Computed values

SrY$_{2}$F$_{8}$ in C2/m (-1.5% axial strain along [001] at fixed cross-section) was studied in HISS, where its calculated band gap equals 10.61 eV.
Within HSE, NiAu$_{4}$Ag in P4/mmm is found to have a calculated band gap of 0.00 eV.
LaTi2Si2C in P4/mmm was studied in r²SCAN, where its calculated band gap equals 0.00 eV.
Within rev-vdW-DF2, HgZnSn$_{2}$Sb$_{4}$ in I$\bar{4}$ is found to have a calculated band gap of 0.00 eV.
Within DD-r2SCANH, TaPtIn in F$\bar{4}$3m is found to have a calculated band gap of 1.43 eV.
NaZn$_{2}$GaO$_{4}$ in I$\bar{4}$2m (+2% (110) biaxial strain, out-of-plane dimension fixed) was studied in mTASK, where its calculated band gap equals 3.31 eV.
Within M06-SX, Ag2CdGeSe2Te2 in C2 (-1% uniaxial strain along [010]) is found to have a calculated band gap of 0.85 eV.
Within LDA, NiSnP in F-43m is found to have a calculated band gap of 0.00 eV.
Within GW (G₀W₀@HSE06), rubidium hexachlorostannate(IV) in P$\bar{3}$m1 is found to have a calculated band gap of 5.67 eV. In the lab, Rb2SnCl6 (Fm-3m) shows an optical gap of 4.42 eV (powder, diffuse reflectance).
SO3 in P21/c (+0.75% biaxial strain in the (001) plane) was studied in HSE06+D3(BJ), where its calculated band gap equals 7.74 eV.
Within HSE, Ti2CoGa3 in P4/mmm is found to have a calculated band gap of 0.00 eV.
Within AM05, ScZrRuIr in F$\bar{4}$3m is found to have a calculated band gap of 0.00 eV.
Within r²SCAN, CdBeSSe in Cm is found to have a calculated band gap of 1.89 eV.
zinc monosulfide in R3m (+3% isotropic strain within the (0001) plane) was studied in SCAN+rVV10, where its calculated band gap equals 2.26 eV. Experiment gives unstrained ZnS (β, zincblende, F-43m) a band gap of 3.84 eV.
ScAuSi in F$\bar{4}$3m was studied in M06, where its calculated band gap equals 1.14 eV.
Within r²SCAN, NaHClBr in Cm (+1.5% (100) biaxial strain, out-of-plane dimension fixed) is found to have a calculated band gap of 5.15 eV.
MgZn$_{3}$S$_{2}$Se$_{2}$ in R$\bar{3}$m (constrained to the MgCd$_{3}$S$_{2}$Se$_{2}$ lattice) was studied in HSE, where its calculated band gap equals 0.38 eV.
Within HSE, WTi$_{5}$C$_{3}$N$_{3}$ in P4mm is found to have a calculated band gap of 0.00 eV.
Ge$_{5}$C$_{3}$ in Cm (+2% isotropic strain within the (001) plane) was studied in r²SCAN, where its calculated band gap equals 0.00 eV.
BaPt$_{2}$Ni in R$\bar{3}$m was studied in PBEsol+DMFT, where its calculated band gap equals 0.00 eV.
SrCuSb in P$\bar{6}$m2 was studied in LDA, where its calculated band gap equals 0.00 eV.
Within HSE, BaRhCoAs2 in I-4m2 is found to have a calculated band gap of 0.00 eV.
Within HSE, P$_{2}$O$_{2}$Se in I4/mmm is found to have a calculated band gap of 0.00 eV.
Within HSE, 2H-ScCuO2 in P63/mmc (at 2.5 GPa) is found to have a calculated band gap of 3.87 eV. Measurements on ScCuO2 (phase not stated) at ambient pressure find an optical gap of 3.3 eV.
AuLiIn$_{2}$O$_{4}$ in P$\bar{6}$m2 (pressure: 4 GPa) was studied in HISS, where its calculated band gap equals 1.60 eV.
Within HSE, Sn2GeSi5 in P-42m (+1.5% uniaxial strain along [110]) is found to have a calculated band gap of 0.69 eV.
Within GGA-PBEsol, MoZn2Ga in P4/mmm is found to have a calculated band gap of 0.00 eV.
Within HSE, Fr$_{2}$CsK$_{3}$Cl$_{6}$ in C2/m (constrained to the Fr$_{2}$CsK$_{3}$Br$_{6}$ lattice) is found to have a calculated band gap of 5.59 eV.
CdHg$_{3}$S$_{4}$ in P$\bar{4}$3m was studied in HSE12, where its calculated band gap equals 1.11 eV.
TiMo$_{2}$VSi$_{4}$ in Pmm2 was studied in HSE, where its calculated band gap equals 0.00 eV.
Within B3LYP, MgZnO$_{2}$ in P$\bar{4}$m2 (-2% isotropic strain within the (001) plane) is found to have a calculated band gap of 3.85 eV. In the lab, Mg0.5Zn0.5O (alloy) shows a band gap of 4.5 eV (film, metastable solid solution).
InGa$_{3}$AlAs$_{2}$Sb$_{3}$ in Cm (pressure: 3 GPa) was studied in WC, where its calculated band gap equals 0.36 eV.